Formula & Symmetry & Case & Functional & Remark & Result & measured \\
\hline
boron trioxide & No. 167 & 2D form, 1 ML & HSE06@PBE & - & calculated minimum direct energy gap 7.983 eV & - \\
ZrPt2Se3Te3 & No. 8 & - & rev-vdW-DF2 & - & enthalpy of formation -0.59 eV per atom & - \\
ZrWN2 & No. 143 & Ti_Zr (3-fold site), 1 out of 9 & DFT (PBEsol) & - & ΔE_sub 0.06 eV & - \\
Zn2SiO4 & I-42d & - & HSE06@PBE & - & calculated width of the largest electronic gap close to E_F 4.479 eV; calculated electronic gap between occupied and empty levels 4.479 eV & Zn2SiO4 (willemite, R-3): band gap 5.4 eV \\
diamond cubic silicon(0 0 1) surface & - & 8.2 Å slab, dangling bonds saturated with H & PET-OMAD-S (machine-learned potential) & - & surface energy γ relative to the bulk crystal and gas-phase H2 0.414 J m-2 & - \\
Ga5P2As3(1 0 0) surface & No. 44 & d_slab = 7.9 Å & DFT-LDA & doubtful: the k-points may have missed a band edge, or a crossing of bands & calculated minimum direct energy gap 1.068 eV & bulk GaAs0.6P0.4 (alloy, F-43m): band gap 1.91 eV (300 K) \\
InGaAlP3(1 1 0) surface & No. 20 & d_slab = 10.6 Å & HSE06@PBE & - & E_vac − E_VBM 5.51 eV & - \\
Sb2SeTe2 & No. 160 & 2D form, 1 ML & PBEsol+D3(BJ) & doubtful & E_vac − E_VBM 4.95 eV & - \\
NbVN2(11-20) surface & No. 156 & d_slab = 4.6 Å & MACE-MPA-0 (machine-learned potential) & - & surface energy per unit area 1.28 J m-2 & - \\
HfZrGeTiO8 & No. 82 & neutral Zr_Ge, 60-atom supercell & DFT (PBEsol) & - & calculated width of the largest electronic gap close to E_F 3.233 eV; calculated electronic gap between occupied and empty levels 3.233 eV & - \\
Ge5Si3 & No. 8 & neutral Ge_i, Si-rich case, periodic cell with 32 atoms & DFT (PBEsol) & doubtful & E_form 2.36 eV & - \\
TaHf2NbSi4 & Pmmm & - & r2SCAN meta-GGA & - & density of states within about 0.4 eV of the Fermi energy 0.459 states/eV per atom & - \\
zinc-blende indium nitride(1 1 0) surface & - & d_slab = 3.6 Å & HSEsol & - & electron affinity 4.18 eV & InN (P63mc): electron affinity 5.7 eV \\
PtCu5 & No. 164 & - & DFT (PBEsol) & - & enthalpy of formation -0.03 eV per atom & - \\
Hf8Al3Ge & No. 89 & - & DFT (PBEsol) & - & theoretical density 11.24 g/cm³; average nearest-neighbor distance 2.765 angstrom; unit-cell parameter a 6.686 angstrom; c 5.228 angstrom; mean Ge–neighbor distance (10 nearest neighbors) 2.796 angstrom; mean Al–neighbor distance (10 nearest neighbors) 2.810 angstrom & - \\
In6P2As3Sb & No. 8 & - & rev-vdW-DF2 & - & calculated E_gap 0.00 eV & - \\